Calculated properties

r²SCAN predicts that Mg2SrUO6 [R-3] has a static k value of 12.

MS2 predicts that Ag4CuBr5 [R3m] (remark: doubtful: it includes the strain energy of another functional's geometry) has a ΔE_f of -0.2 eV/atom.

optB88-vdW predicts that carbon disulphide (CS2) [P42/mnm] (P = 4 GPa) has an atomic volume of 20 A^3/atom.

PBEsol predicts that CaGa2GeO6 [R-3] has a lowest q = 0 optical phonon frequency ν_opt (minus sign if imaginary) of 155.8 cm^-1, an average high-frequency dielectric constant of 3.522, a mean long-wavelength refractive index of 1.877 and an optical birefringence (extraordinary minus ordinary) of -0.180.

WC predicts that LiSr2AuO4 [P4/mmm] (+2% biaxial strain parallel to (001), zero out-of-plane strain) has a CBM effective mass of 0.97 m_e.

r²SCAN gives rock salt potassium bromide [Fm-3m] an atomic volume of 36 A^3/atom. Experimentally, KBr (Fm-3m) has a volume of 35.94 Å³/atom (diffraction).

PET-OMAD-S (machine-learned potential) predicts that WCuAl [Imma] has a lowest q = 0 optical phonon frequency ν_opt (minus sign if imaginary) of 86.88 cm^-1.

TASK gives Ti2GaN MAX phase (uniaxial strain ∥ [0001]: +2.25%, transverse dimensions constant) a density of electronic states g(E) within roughly 0.2 eV on either side of the Fermi level of 0.373 states/eV per atom.

MACE-MPA-0 (machine-learned potential) gives Mg2ZrGeO6 [R3] an atomic volume of 11 A^3/atom.

r²SCAN predicts that Ca2Ni2O5 [P4/mmm] has a calculated band gap of 0.0 eV.

PBEsol gives Y2ZnMnO6 [C2/m] (magnetic moments reversed on every other (001) plane) a largest atomic spin magnetic moment of 2.395 Bohr magnetons and an energy relative to the FM-initialized state of -2.74 meV per Mn atom.

HISS gives MgVF6 [C2/m] (C2/m-ordered, unlike-pair fraction 100%) a largest atomic spin magnetic moment of 0.839 Bohr magnetons.